Calculated properties

## ZnInGeSb3 [Cm, #8]
r2SCAN+rVV10 results
shear modulus: 27 GPa
Young's modulus: 68 GPa

## CuV5O12 [C2, #5]
r2SCAN+U results
shear modulus: 33 GPa
Young's modulus: 86 GPa

## La4ReSi5O18 [P1]
DFT (r2SCAN) results
shear modulus: 28 GPa
Young's modulus: 74 GPa

## Li2BaAu3 [Cmcm]
DFT-PBEsol results
shear modulus: 20 GPa
Young's modulus: 52 GPa

## NbGaGe [Cmcm, #63]
DFT (r2SCAN) results
shear modulus: 96 GPa
Young's modulus: 235 GPa

## ruarsite (RuAsS) [P2_1/c, #14]
r2SCAN+rVV10 results
shear modulus: 117 GPa
Young's modulus: 285 GPa

## Zr6CO [R32]
DFT (r2SCAN) results
shear modulus: 60 GPa
Young's modulus: 156 GPa

## Ge2Sb2S5 [P-3m1]
r2SCAN+rVV10 results
shear modulus: 28 GPa
Young's modulus: 69 GPa

## perovskite SmVO3
r2SCAN+U results
shear modulus: 86 GPa
Young's modulus: 226 GPa

## Sc2ZrN3 [Immm, #71]
r2SCAN+rVV10 results
shear modulus: 179 GPa
Young's modulus: 428 GPa

## chalcopyrite CuInSe2 [I-42d]
DFT (r2SCAN) results
shear modulus: 23 GPa
Young's modulus: 62 GPa
lab value: shear modulus 21.81 GPa (polycrystal, 295 K, from pulse-echo speeds of sound), Young's modulus 58.94 GPa (polycrystal, 295 K, from pulse-echo speeds of sound)

## Sr2Pt3In4 [P-62m]
DFT (r2SCAN) results
shear modulus: 24 GPa
Young's modulus: 66 GPa

## Ti2ReIn [Fm-3m, #225]
DFT (r2SCAN) results
shear modulus: 65 GPa
Young's modulus: 174 GPa

## perovskite RbUO3
DFT (r2SCAN) results
shear modulus: 75 GPa
Young's modulus: 193 GPa

## Ti4CN [P2_1/c, #14]
DFT (r2SCAN) results
shear modulus: 128 GPa
Young's modulus: 318 GPa

## bismuth oxytelluride [I4/mmm, #139]
r2SCAN+rVV10 results
shear modulus: 39 GPa
Young's modulus: 102 GPa